DFT results

Crystal	Space group	expt.	Theory	Remark	Result
cobalt vanadium oxide Co3V3O8	R-3m	-	r²SCAN	the magnetic order is undecided	largest atom-resolved magnetic moment 2.58 Bohr magnetons; magnetic polarization J 0.32 T; magnitude of the spin polarization at the Fermi level 100 %; E(lowest non-FM order) − E(FM) -80 meV per magnetic atom
barium aluminum selenide BaAl2Se4	P4/nbm	-	HSEsol	-	V/N 28 A^3/atom
rubidium gadolinium ruthenium phosphide RbGdRu4P4	P4/mmm	-	r²SCAN	-	ΔHf -0.9 eV/atom
AgCrSe2	R3m	volume 20.66 Å³/atom (4 K, diffraction)	r²SCAN	-	V/N 21 A^3/atom
CdSb4Te7	P-3m1	-	optB86b-vdW	-	V/N 32 A^3/atom
K3BeH5	Pnma	-	DD-RSH-CAM	-	calculated energy gap 7.0 eV
nickel aluminum silicide Ni3Al3Si4	Im-3m	-	r²SCAN	-	magnetic moment per atom 0.0 Bohr magnetons per atom
intermetallic SmNi3Sn2	P6/mmm	-	PBE	-	G 35 GPa; modulus of elasticity 96 GPa